When layered hexagonal AlN co-doped with 16.7 cat% Ca and 16.7 cat% Ti, held flat (film constrained in plane to the (0001) net of the wurtzite phase, equibiaxial strain -1%, alloy modeled by one Al32Ca8Ti8N48 SQS) is calculated with r²SCAN (remark: not checked against measurements), the lattice constant a is 3.222 Å and the lattice constant c is 4.619 Å.

We ran LDA on rock salt AlN with Li on 2.08% of the cation sites and Ti on 4.17% of the cation sites (stress-free, one quasi-random Al45Ti2LiN48 cell) (remark: not checked against measurements) and found that its lattice constant a is 4.023 Å.

When layered hexagonal GaN co-doped with 8.33 cat% Zn and 8.33 cat% Ti, held flat (film constrained in plane to the (0001) net of the wurtzite phase, equibiaxial strain +2%, alloy modeled by one Ga40Zn4Ti4N48 SQS) is calculated with LDA (remark: not checked against measurements), the lattice constant a is 3.233 Å and the lattice constant c is 4.764 Å.

When zinc blende Zn0.67Mg0.33O with Sc on 4.17% of the cation sites and compensating vacancies on 2.08% of the cation sites (stress-free, one quasi-random Zn29Mg16Sc2O48 cell) is calculated with GGA-PBEsol (remark: not checked against measurements), the lattice constant a is 4.568 Å.

When layered hexagonal AlN co-doped with 4.17 cat% Be and 4.17 cat% Sn, held flat (fully relaxed, single Al44Be2Sn2N48 SQS) is calculated with GGA-PBEsol (remark: not checked against measurements), the lattice constant a is 3.299 Å and the lattice constant c is 4.203 Å.

When zinc blende GaN with Be on 16.7% of the cation sites and Zr on 16.7% of the cation sites (stress-free, one quasi-random Ga32Be8Zr8N48 cell) is calculated with r2SCAN+rVV10 (remark: not checked against measurements), the lattice constant a is 4.491 Å.

When rock-salt AlN co-doped with 25 at.% Be and 25 at.% Ge (cation basis) (fully relaxed, single Al24Be12Ge12N48 SQS) is calculated with r2SCAN+rVV10 (remark: not checked against measurements), the lattice constant a is 4.048 Å.

When layered hexagonal phase of ZnO with silicon on 4.17% of the cation sites and a compensating cation-vacancy concentration of 4.17% of those sites, constrained to stay flat (fully relaxed, single Zn44Si2O48 SQS) is calculated with LDA (remark: not checked against measurements), the lattice constant a is 3.356 Å and the lattice constant c is 4.402 Å.

We ran r2SCAN+rVV10 on Mg-doped zinc-blende BeO (33.3% of cations replaced) (fully relaxed, single Be32Mg16O48 SQS) (remark: not checked against measurements) and found that its lattice constant a is 4.047 Å.

When perovskite BaTiO3:Sr,Hf (4 Sr_Ba + 4 Hf_Ti per 8 f.u.) (one SQS supercell relaxed to zero stress, P1 symmetry, pseudocubic a ≤ b ≤ c) is calculated with GGA-PBEsol (remark: not checked against measurements), the a is 4.025 Å, the b-axis lattice constant is 4.042 Å, the lattice parameter c is 4.044 Å, the unit-cell volume per formula unit (V/Z) is 65.80 Å³, the mean interoctahedral B–X–B bond angle is 168.1 ° and the max. cell-angle deviation from 90° is 0.1 °.

We ran r2SCAN+rVV10 on polar orthorhombic ZrO2 (space group Pca2_1) with 6.25% of the cations replaced by Ba and 12.5% by Nb (fully relaxed, single Zr26Nb4Ba2O64 SQS) (remark: not checked against measurements) and found that its lattice constant a is 5.306 Å, its b lattice parameter is 5.097 Å and its lattice constant c is 5.104 Å.

When Mg-substituted rocksalt BaO (1 Mg_Ba per 16-f.u. cell) (relaxed to zero stress, R3m symmetry, referred to the pseudocubic cell with a ≤ b ≤ c) is calculated with LDA (remark: not checked against measurements), the a is 5.408 Å, the b-axis lattice constant is 5.408 Å, the lattice parameter c is 5.408 Å, the unit-cell volume per formula unit (V/Z) is 39.53 Å³ and the max. cell-angle deviation from 90° is 0.2 °.

We ran LDA on a rutile TiO2 supercell (16 formula units) containing 1 interstitial H plus 1 Nd substituting for Ti (most stable configuration found, cell and ions fully relaxed, P1 symmetry, ideal rutile axes (a ≤ b)) (remark: not checked against measurements; the rutile cell is partly reconstructed; the rutile cell can't hold a distortion that may lower it) and found that its a is 4.539 Å, its b-axis lattice constant is 4.631 Å, its lattice parameter c is 2.976 Å, its unit-cell volume per formula unit (V/Z) is 31.27 Å³ and its max. cell-angle deviation from 90° is 0.8 °.

When LuAlSi (space group Cmcm) is calculated with RPBE, the a is 3.9989 Å, the b lattice parameter is 10.1195 Å and the lattice parameter c is 5.6556 Å. As measured, it has a = 3.96, b = 10.049, c = 5.607 Å (295 K, powder X-ray diffraction, on the paper's own axes).

When vacancy-compensated Ce-doped rocksalt Zn0.67Mg0.33O (Ce on 4.17% and vacancies on 4.17% of all cation sites) (fully relaxed, single Zn28Mg16Ce2O48 SQS) is calculated with r2SCAN+rVV10 (remark: not checked against measurements), the lattice constant a is 4.276 Å.

We ran r²SCAN on polar orthorhombic (Pca21) HfO2 with Ba on 6.25% of the cation sites and compensating vacancies on 3.12% of the O sites ((111) film, εxx = εyy = 0%, single SQS cell (Hf30Ba2O62)) (remark: not checked against measurements) and found that its lattice constant a is 5.296 Å, its b lattice parameter is 5.028 Å and its lattice constant c is 5.119 Å.

We ran HSE06 on wurtzite Al0.67Sc0.33N with 8.33% of the anions replaced by As (fully relaxed, single Al32Sc16N44As4 SQS) (remark: not checked against measurements) and found that its lattice constant a is 3.323 Å and its lattice constant c is 5.128 Å.

We ran LDA on (Mg, Mo)-codoped w-GaN with Mg on 37.5% and Mo on 12.5% of cation sites (fully relaxed, single Ga24Mg18Mo6N48 SQS) (remark: not checked against measurements) and found that its lattice constant a is 3.267 Å and its lattice constant c is 5.146 Å.

When layered hexagonal phase of AlN with silicon on 6.25% of the cation sites and a compensating cation-vacancy concentration of 2.08% of those sites, constrained to stay flat (film constrained in plane to the (0001) net of the wurtzite phase, equibiaxial strain +3%, alloy modeled by one Al44Si3N48 SQS) is calculated with r²SCAN (remark: not checked against measurements), the lattice constant a is 3.191 Å and the lattice constant c is 4.265 Å.

When layered hexagonal (held flat) GaN with Zn on 8.33% of the cation sites and Zr on 8.33% of the cation sites (clamped to the wurtzite phase's (0001) plane at 0% biaxial strain, one quasi-random Ga40Zn4Zr4N48 cell) is calculated with LDA (remark: not checked against measurements), the lattice constant a is 3.197 Å and the lattice constant c is 4.975 Å.

When cubic (B1) Al0.75Sc0.25N with 8.33% cation-site Be and 8.33% anion-site O substitution (fully relaxed, single Al32Sc12Be4N44O4 SQS) is calculated with r2SCAN+rVV10 (remark: not checked against measurements), the lattice constant a is 4.165 Å.

When polar orthorhombic (space group No. 29) Hf0.5Zr0.5O2 with Mg on 3.12% of cation sites, compensating V_O on 1.56% and uncompensated V_O on 1.56% of O sites (fully relaxed, single Zr16Hf15MgO62 SQS) is calculated with GGA-PBEsol (remark: not checked against measurements), the lattice constant a is 5.218 Å, the b lattice parameter is 5.035 Å and the lattice constant c is 5.063 Å.

We ran GGA-PBEsol on rock-salt GaN co-doped with 25 at.% Zn and 25 at.% Ge (cation basis) (fully relaxed, single Ga24Zn12Ge12N48 SQS) (remark: not checked against measurements) and found that its lattice constant a is 4.237 Å.

When layered hexagonal AlN co-doped with 8.33 cat% Zn and 8.33 cat% Ti, held flat (film constrained in plane to the (0001) net of the wurtzite phase, equibiaxial strain -2%, alloy modeled by one Al40Zn4Ti4N48 SQS) is calculated with LDA (remark: not checked against measurements), the lattice constant a is 3.057 Å and the lattice constant c is 4.524 Å.